CaSn3 (Pm-3m): calculated and measured properties

Formation energy: experiment: -180 kJ/mol, or -0.466 eV per atom (formation enthalpy, give or take 0.044, at 298 K); -180 kJ/mol, or -0.4664 eV/atom (formation enthalpy) | calculated: DFT-r2SCAN -0.358 eV/atom; MACE-MPA-0 (machine-learned potential) -0.388 eV/atom; DFT (LDA) -0.478 eV/atom; DFT-PBEsol -0.45 eV/atom; DFT-PBE -0.392 eV/atom; r²SCAN+rVV10 -0.408 eV/atom
Lattice constant a: experiment: 4.74 Å (cP4); 4.73 Å (L1_2); 4.742 Å (ordered Cu3Au type) | calculated: DFT-r2SCAN 4.742 Å
Volume: experiment: 26.49 Å³/atom (diffraction) | calculated: r²SCAN+rVV10 26.16 Å³/atom; DFT-PBEsol 25.78 Å³/atom; DFT-PBE 27.24 Å³/atom; DFT-r2SCAN 26.61 Å³/atom; MACE-MPA-0 (machine-learned potential) 27.19 Å³/atom; DFT (LDA) 24.85 Å³/atom
Density: experiment: 6.01 g/cm³ (273 K); 5.989 g/cm³ (298 K) | calculated: DFT-r2SCAN 6.18 g/cm³; DFT-PBE 6.04 g/cm³; DFT-PBEsol 6.38 g/cm³; DFT (LDA) 6.62 g/cm³; r²SCAN+rVV10 6.29 g/cm³